Calculated properties

| crystal | symmetry | experimental value | theory | calculated energy band gap [eV] |
|---|---|---|---|---|
| hexagonal Mg3N2 | P63/mmc | Mg3N2 (Ia-3): band gap 2.8 eV | HSE12 | 2.85 |